At the DFT-PBEsol level, rhombohedral ordered SnS0.5Se0.5 (space group R-3m) shows a cell volume per atom of 24.9 A^3/atom.

According to PET-OMAD-S (machine-learned potential), wurtzite CuCl (space group P6_3mc) has a cell volume per atom of 18.5 A^3/atom. Measurements on it find a volume of 21.25 Å³/atom (diffraction).

According to PBE+D3(BJ), rhombohedral Ag4AlGa3O4Se4 (space group R3m) has a cell volume per atom of 16.9 A^3/atom.

According to DFT-PBEsol, monoclinic GeSiN2O (space group P2_1) has a cell volume per atom of 12.9 A^3/atom.

At the SevenNet-l3i5+D3(BJ) (machine-learned potential) level, tetragonal HfO2 shows a cell volume per atom of 11.0 A^3/atom. Experimentally, HfO2 (P21/c) has a volume of 11.53 Å³/atom (diffraction).

At the revPBE level, trigonal Au3CdSn (space group P3m1) shows a cell volume per atom of 22.7 A^3/atom.

According to MACE-MPA-0+D3(BJ) (machine-learned potential), monoclinic ordered In0.6Al0.4P (space group Cm) has a cell volume per atom of 23.5 A^3/atom.

According to PET-OMat-S (machine-learned potential), WZr2TiN4 (space group P4/mmm) has a cell volume per atom of 11.1 A^3/atom.

At the DFT-PBEsol level, trigonal In3PAs2 (space group P3m1) shows a cell volume per atom of 27.1 A^3/atom.

According to PET-OMat-S (machine-learned potential), monoclinic Co3Se4 has a cell volume per atom of 16.1 A^3/atom. In the lab, it shows a volume of 16.40 Å³/atom (diffraction).

At the PET-OMAD-S (machine-learned potential) level, monoclinic In3Al2GaSb6 (space group C2) shows a cell volume per atom of 31.7 A^3/atom.

At the DFT-PBEsol level, Ti3Ni (space group Pm-3m) shows a cell volume per atom of 14.6 A^3/atom.